First-principles data

| Crystal | Symmetry | System | experiment | Method | Remark | Result |
|---|---|---|---|---|---|---|
| ordered CdS₀.₈Se₀.₂ | No. 8 | - | - | DFT-r2SCAN | - | formation energy from the elements -0.78 eV/atom |
| ScCd₂InO₅ | No. 194 | - | - | DFT-PBEsol | doubtful | direction-averaged optical dielectric constant 5.465; directionally averaged long-wavelength refractive index 2.338 |
| TiSn2GeO8 | Cmm2 | - | - | LDA+U | - | hole conductivity effective mass (directional harmonic mean) 1.542 mₑ |
| KLiH2O2 | Pm | - | - | GW (G0W0 from PBE) | - | calculated band gap 5.80 eV |
| KLaRuO₄ | No. 107 | (001) plane strained biaxially by +1.5% | - | revPBE | - | volume 14.4 Å³ per atom |
| Ba2ZrSnO6 | P4/mmm | -1.5% biaxial strain in the (100) plane | - | DFT-PBEsol | - | frequency of the lowest Γ-point optical mode (negative values denote imaginary frequencies) 91.46 cm-1; direction-averaged optical dielectric constant 4.748 |
| Mn₂OSe | No. 166 | under an applied pressure of 15 GPa | - | DFT-PBEsol | - | magnetization M 1.85 μB per atom |
| BiRuO₃ | No. 161 | - | - | DFT-PBEsol | - | mass density 10.09 g/cm³; average nearest-neighbor distance ⟨dNN⟩ 2.098 Å; unit-cell parameter a 5.735 Å; lattice parameter c 12.41 Å; mean Ru-site bond distance (CN = 6) 2.043 Å |
| W₂MoO₉ | No. 65 | (001) plane strained biaxially by +3.6% | - | DFT-PBEsol | - | volume 16.1 Å³ per atom |
| ordered Mg₀.₇₅Zn₀.₂₅O | No. 139 | - | - | PBE+D3(BJ) | - | frequency of the lowest Γ-point optical mode (negative values denote imaginary frequencies) -176.6 cm-1 |
| AuNi₂Sn | No. 38 | - | - | PW91 | - | volume 15.5 Å³ per atom |
| cubic cesium lead tribromide | No. 221 | under an applied pressure of 3 GPa | CsPbBr3 (Pm-3m) at ambient pressure: volume = 40.45 Å³/atom (diffraction) | DFT-PBEsol | - | volume 36.2 Å³ per atom |